Calculated properties

At the TASK level, a film with its surfaces parallel to the (11-20) planes of HgS3Zn2 (thickness ≈ 8 Å, indices referred to the ordered cell, Se substituted for the outermost S) shows a calculated band gap of 2.63 eV.

According to TM, Pb3P2Se6 [P-3] has a me* of 0.38 m0.

According to LDA, Zr2Zn3In3 [Pmmm] has a density of states N(E) averaged over approximately EF ± 0.4 eV of 0.293 states/eV per atom.

According to rVV10, Re replacing Ge in orthorhombic germanium monoselenide (1 in every 16 substituted) has a total spin moment ms of the cell of 1 μ_B and a highest spin moment of any atom of 0.773 μ_B.

At the PBEsol level, a film with its surfaces parallel to the (100) planes of GeS3Sc4 (with a thickness of about 8 Å) shows a vacuum work function of 3.36 eV.

According to vdW-DF-cx, a neutral Ni vacancy in CrNi3 [P63/mmc] (24-atom cell) has a density of states N(E) averaged over approximately EF ± 0.4 eV of 1.319 states/eV per atom, a spin polarization near the Fermi level of 0.14 %, a total spin moment ms of the cell of 0.117 μ_B and a highest spin moment of any atom of 2.217 μ_B.

At the HSE03 level, Cd substituting for Al in Ba2CaPt7Al2 [C2/m] (1 in 6) shows a density of states N(E) averaged over approximately EF ± 0.4 eV of 0.329 states/eV per atom.

At the r2SCAN level, a neutral Sn-on-Pt antisite (11-fold site) in AlPt5Sn [P4/mmm, #123] (supercell size: 28 atoms) shows a density of states N(E) averaged over approximately EF ± 0.4 eV of 0.244 states/eV per atom.

According to r2SCAN, a neutral Ti vacancy (site 2 of 2) in Ti3C2O [C2/m] (36-atom cell) has an average outward breathing displacement of the defect's nearest neighbours of 0.084 angstrom and a largest host-atom relaxation distance of 0.125 angstrom.

At the LDA level, a neutral missing S atom (next to 3 Zn) in a sheet of ZnIn2S4 (indium zinc sulfide) (supercell size: 28 atoms) (remark: doubtful) shows a vacuum work function of 4.88 eV.

At the r2SCAN+rVV10 level, CrPS4 (chromium thiophosphate) [C2/m, #12] shows an a of 10.86 angstrom, a b of 7.265 angstrom, a lattice parameter c of 6.138 angstrom, a ρ of 2.898 g/cm3, an avg. NN distance rNN of 2.100 angstrom and a conventional unit cell angle β of 92.06 deg. When it is measured, a = 10.857, b = 7.248, c = 6.142 Å (powder X-ray diffraction, on the paper's own axes). When CrPS4 (C2) is measured, the density is 2.88 g/cm³ (directly measured density).

According to HSE06, CdHgSe4Zn2 [Pm, #6] has a heat of formation of -0.69 eV/atom.

At the SOGGA level, the AuIr2La3Mg3 (10-10) surface [P-62m, #189] (film thickness 13.1 Å) shows a vacuum work function of 2.38 eV.

At the SOGGA level, Mg replacing Li in CsHgLiSe2 [I-4m2, #119] (1 in every 5 substituted) shows a substitutional energy of 0.72 eV.

At the HSE06 level, N replacing S (site 2 of 4) in a sheet of Mo3S4Se4Ta (1 in every 12 substituted) shows a substitutional energy of 1.70 eV.

According to r2SCAN, Ag3Cu2Pt2 [Fmmm] has an a of 4.026 angstrom, a b of 4.027 angstrom, a lattice parameter c of 25.90 angstrom, a ρ of 13.30 g/cm3, an avg. NN distance rNN of 2.666 angstrom and an average distance from Cu to its 8 nearest neighbors of 2.531 angstrom.